According to DFT-LDA, LuAuGe [P63mc] (+2% uniaxial strain along [1-100]) has a D(E) averaged from about 0.2 eV below to about 0.2 eV above EF of 0.193 states/eV per atom. At the HSE level, AlSiO3 [P-31m] (on the lattice of InSiO3) shows a calculated E_gap of 3.95 eV. At the MACE-MPA-0 (machine-learned potential) level, TiZrCSe [P-6m2] shows a Voigt–Reuss–Hill shear modulus of 90.34 GPa, an isotropic Young's modulus in the Voigt–Reuss–Hill (VRH) scheme of 225.6 GPa, an elastic stiffness constant C11 of 267.3 GPa, an elastic stiffness constant C12 of 88.63 GPa, an elastic stiffness constant C13 of 94.42 GPa and an elastic stiffness constant C33 of 255.3 GPa. According to PET-OMat-S (machine-learned potential), AgPd3Hf2 [P4mm] has a B0 of 143 GPa. According to GGA-PBEsol, L12 Pt3Mn [Pm-3m] has a cell volume per atom of 14.5 Å^3/atom. In the lab, it shows a volume of 14.80 Å³/atom (diffraction). At the r²SCAN level, ordered In0.5Al0.5P0.5Sb0.5 [R3m] shows a ΔEf of -0.29 eV/atom. At the r²SCAN level, ordered InP0.25Sb0.75 [P3m1] (on the lattice of In4AsSb3) shows a lowest ω_opt(Γ) (< 0 if imaginary) of 30.43 cm-1. At the GGA-PBEsol level, CrB-type NbB [Cmcm] shows an electron-phonon mass enhancement parameter λ of 0.230 and an electronic mean free path at room temperature of 16.97 nm. According to PET-MAD-S 1.6 (machine-learned potential), scandium(III) selenide [R-3c] has a lowest ω_opt(Γ) (< 0 if imaginary) of 85.00 cm-1, a directionally averaged lattice thermal conductivity κL at room temperature of 5.286 W m⁻¹ K⁻¹, an in-plane (⊥ c) lattice thermal conductivity at room temperature of 4.640 W m⁻¹ K⁻¹, a κph ∥ c at room temperature of 6.580 W m⁻¹ K⁻¹ and an isotopically pure lattice thermal conductivity κ_pure at room temperature, averaged over x, y and z of 5.386 W m⁻¹ K⁻¹. At the MACE-MPA-0 (machine-learned potential) level, InZnIrZr [F-43m] shows a B0 of 152 GPa. According to GGA-PBEsol, Hf5Ga2C3 [R-3m] has an elastic stiffness constant C33 of 281.9 GPa, an elastic stiffness constant C44 of 114.6 GPa, a Voigt-Reuss-Hill Poisson ratio ν_VRH of 0.200, a polycrystalline longitudinal elastic wave velocity vl of 5.246 km/s, a speed of sound (shear waves, polycrystal) of 3.211 km/s and a ΘD (elastic) of 426.0 K. According to r²SCAN, rock-salt yttrium mononitride has a cell volume per atom of 14.7 Å^3/atom. As measured, it has a volume of 14.50 Å³/atom (diffraction). At the r²SCAN level, ordered Sc0.5Al0.5N [P4/mmm] (+1.2% biaxial strain in the (001) plane) shows a lowest ω_opt(Γ) (< 0 if imaginary) of 61.03 cm-1. According to HSE, TiW2Ta2 [I4mm] has a ΔEf of 0.02 eV/atom. At the HISS level, Al2YSc2N5 [R3m] shows a calculated minimum vertical band gap of 2.771 eV. According to HSE, W2InGaO8 [Imm2] (at 3 GPa) has a cell volume per atom of 11.1 Å^3/atom. According to r²SCAN, Sc4NSe3 [Cmmm] has an electron-phonon mass enhancement parameter λ of 0.367 and an electronic mean free path at room temperature of 4.226 nm. According to GGA-PBEsol, InRu2Nb [Fm-3m] has a cell volume per atom of 15.7 Å^3/atom. According to HSE, In2Zn2CoPdTi2 [P-4m2] has a cell volume per atom of 15.6 Å^3/atom. According to HSE06+BSE, lithium fluoride (-1.6% biaxial strain in the (110) plane) has a binding energy Eb of the lowest-energy direct exciton of 2.124 eV, an energy of the first bright exciton of 9.509 eV and a n(589 nm) with excitonic effects of 1.480. In experiments on unstrained LiF (Fm-3m), the exciton binding energy is 1600 meV and the refractive index is 1.4 (at 1000 nm). According to HSE, TiRu2In [Fm-3m] (remark: doubtful: it includes the strain energy of another functional's geometry) has a ΔEf of -0.54 eV/atom. At the r²SCAN level, Cu2MgSiS2TeSe [P1] shows a volumetric mass density of 4.353 g cm⁻³, a nearest-neighbor distance averaged over all atoms of 2.295 angstrom, a lattice parameter a of 5.645 angstrom, a cell length b of 5.661 angstrom, a unit-cell parameter c of 6.617 angstrom and an average nearest-neighbor distance around Se (CN = 4) of 2.458 angstrom. At the r²SCAN+D3(BJ) level, SnKSeS2 [P1] shows a CBM effective mass of 0.60 m_0. According to GGA-PBEsol, manganese gallium nitride [Pm-3m] (remark: doubtful: the cells may be in different spin or electronic states, so their differences needn't come from the stated change) has a cell volume per atom of 10.3 Å^3/atom. In the lab, it shows a volume of 11.85 Å³/atom (diffraction). At the vdW-DF2 level, rock-salt lead(II) selenide [Fm-3m] (+1.2% biaxial strain in the (110) plane) shows a strain energy Es of 2.190 meV atom⁻¹ and an average in-plane normal stress (+ tensile, − compressive) of 0.887 GPa. At the r²SCAN level, aluminum antimonate [Cmmm] (remark: without LO-TO splitting) shows a top zone-centre optical mode of 822 cm-1. At the r²SCAN level, BeMgCd2Te4 [P-42m] (+0.8% biaxial strain in the (001) plane) shows a static εr of 9.6. At the PET-MAD-S 1.6 (machine-learned potential) level, Pt3BaP [P4mm] shows an elastic stiffness constant C44 of 52.37 GPa, a Voigt-Reuss-Hill Poisson ratio ν_VRH of 0.363, a polycrystalline longitudinal elastic wave velocity vl of 3.620 km/s, a speed of sound (shear waves, polycrystal) of 1.678 km/s and a ΘD (elastic) of 209.4 K. According to GGA-PBEsol, laurite (ruthenium disulphide) (at 9 GPa) has a B0 of 240 GPa. According to PET-OMat-S (machine-learned potential), CrTi4C4 [I4/m] has an elastic stiffness constant C44 of 98.77 GPa, a Voigt-Reuss-Hill Poisson ratio ν_VRH of 0.245, a polycrystalline longitudinal elastic wave velocity vl of 8.642 km/s, a speed of sound (shear waves, polycrystal) of 5.019 km/s and a ΘD (elastic) of 747.6 K. At the GGA-PBEsol level, InAl4N5 [I-4m2] shows a ΔEf of -1.12 eV/atom. At the GGA-PBEsol level, Ba2Sb [I4/mmm] shows a maximum zone-centre phonon frequency ω_max of the modelled cell of 111.4 cm-1.